DFT results

We ran GGA-PBEsol on CsSnBr₂I [Amm2, no. 38] (uniaxial strain ∥ [001]: +1%) (remark: doubtful: the gap is so narrow that the bands may be crossed or inverted) and found that its calculated electronic band gap is 0.07 eV. Experiment gives unstrained CsSnBr2I (alloy, Pm-3m) a band gap of 1.62 eV (diffuse reflectance).
When K4SnS4 [P-43m] (-1.5% biaxial strain in the (001) plane) is calculated with r2SCAN+D3(BJ), the calculated electronic band gap is 2.23 eV.
When Na₂La₂Zr₃O₁₀ [I4/mmm, no. 139] is calculated with GGA-PBEsol, the calculated electronic band gap is 3.24 eV.
When BaCaTi2O6 [Fm-3m] is calculated with WC, the calculated electronic band gap is 1.78 eV.
We ran PBE0 on zinc-blende MgSe [F-43m] and found that its calculated electronic band gap is 4.31 eV. As measured, MgSe (F-43m) has a band gap of 4.0 eV (zincblende).
When ordered Ge₀.₃Si₀.₇ [R3m, no. 160] is calculated with r2SCAN0, the calculated electronic band gap is 1.75 eV. Measurements on Ge0.3Si0.7 (alloy, amorphous) find an optical gap of 1.5 eV (film, hydrogenated (a-Si1-xGex:H)).
We ran HSE on high quartz (silica) ((112̄0) in-plane biaxial strain of +3%) and found that its calculated electronic band gap is 7.28 eV. Experiment gives unstrained SiO2 (phase not stated) a band gap of 9.2 eV.
When AlBN2 [P3m1] (+2.4% uniaxial strain along [0001], other dimensions held) is calculated with PBE0@PBE, the calculated electronic band gap is 5.93 eV.
We ran GGA-PBEsol on Zn₂SnSiO₆ [R3, no. 146] and found that its calculated electronic band gap is 2.35 eV.
We ran WC on HfZr3Se8 [R-3m] and found that its calculated electronic band gap is 0.00 eV.
When zincblende Si₀.₅Ge₀.₅ is calculated with HSE, the calculated electronic band gap is 1.18 eV. Measurements on Si0.5Ge0.5 (alloy, amorphous) find an optical gap of 1.43 eV (film, hydrogenated a-Si,Ge:H, about 50 at.% Ge, magnetron sputtered, Tauc plot).
We ran GFN1-xTB (tight binding) on ordered Sn₀.₂Si₀.₈C [I4̄m2, no. 119] ((100) in-plane biaxial strain of -3%) and found that its calculated electronic band gap is 1.67 eV.